DFT results

We ran PBEsol on ZrTiO₄ (space group No. 12) and found that its volume is 12.8 Å³ per atom.

We ran MACE-MPA-0 (machine-learned potential) on V2MoWO8 (space group P1) and found that its volume is 10.8 Å³ per atom.

When Si₈Ge₃C₃Sn₂ (space group No. 156) is calculated with r²SCAN, the volume is 18.5 Å³ per atom.

We ran MACE-MPA-0 (machine-learned potential) on hexagonal Pd2Ge (space group P-62m) and found that its volume is 15.5 Å³ per atom.

When Ge (Fd-3m) is measured, the volume is 22.64 Å³/atom (298 K, diffraction). When R8 Ge (space group No. 148) is calculated with PBE, the volume is 21.6 Å³ per atom.

In experiments on Bi2S3 (Pnma), the volume is 25.36 Å³/atom (diffraction). When Bi2S3 (space group C2/m) is calculated with rev-vdW-DF2, the volume is 25.4 Å³ per atom.

We ran PBEsol on SrCaZnN2 (space group Cmcm) and found that its volume is 17.2 Å³ per atom.

We ran PBEsol on GaAlNP (space group No. 156) and found that its volume is 15.0 Å³ per atom.

When PbSnO2 (space group P4/nmm) is calculated with PBE+D3(BJ), the volume is 18.9 Å³ per atom.

When InGaMgO₄ (space group No. 160) is calculated with MACE-MPA-0 (machine-learned potential), the volume is 12.1 Å³ per atom.

When Sr₂ZrSnO₆ (space group No. 123) is calculated with MACE-MPA-0 (machine-learned potential), the volume is 14.3 Å³ per atom.

As measured, HgTe (F-43m) has a volume of 33.50 Å³/atom (diffraction). When HgTe (space group No. 216) is calculated with LDA, the volume is 33.9 Å³ per atom.